| formula | symmetry | case | method | volume [Å³ per atom] | lab value |
|---|---|---|---|---|---|
| rhombohedral BAl₆P₆As | R3m | - | hybrid DFT (HSE06) | 19.6 | - |
| tetragonal Li₂RaGeSe₄ | I-42m | (001) plane strained biaxially by -1.6% | DFT (r2SCAN) | 26.6 | - |
| monoclinic Ca₂NbO₃ | C2/m | - | hybrid DFT (HSE06) | 12.2 | - |
| hexagonal CsMgBr₃ | P6₃/mmc | - | PET-OMat-S (machine-learned potential) | 35.1 | - |
| rhombohedral MgHg₆Te₇ | R3m | +0.8% uniaxial strain parallel to [0001] | PET-MAD-S 1.6+D3(BJ) (machine-learned potential) | 34.7 | - |
| monoclinic Hg₄S₂SeTe | C2/m | - | DFT (r2SCAN) | 23.6 | - |
| MgHg4S3Te2 | R3m | - | DFT (PBEsol) | 28.5 | - |
| orthorhombic ordered Mo₀.₅W₀.₅O₃ | Cmm2 | - | PET-MAD-S 1.6 (machine-learned potential) | 14.1 | - |
| inverse perovskite Sr₃PbO | - | - | hybrid DFT (HSE06) | 27.6 | volume 27.32 Å³/atom (diffraction) |
| monoclinic PbMg₅Se₆ | C2/m | - | HSE03 | 22.1 | - |
| orthorhombic ZrFe₃Co₂ | Imm2 | - | EAM (force field) | 12.6 | - |
| orthorhombic TiTaPd₂Si₂ | Amm2 | - | r2SCAN+rVV10 | 15.0 | - |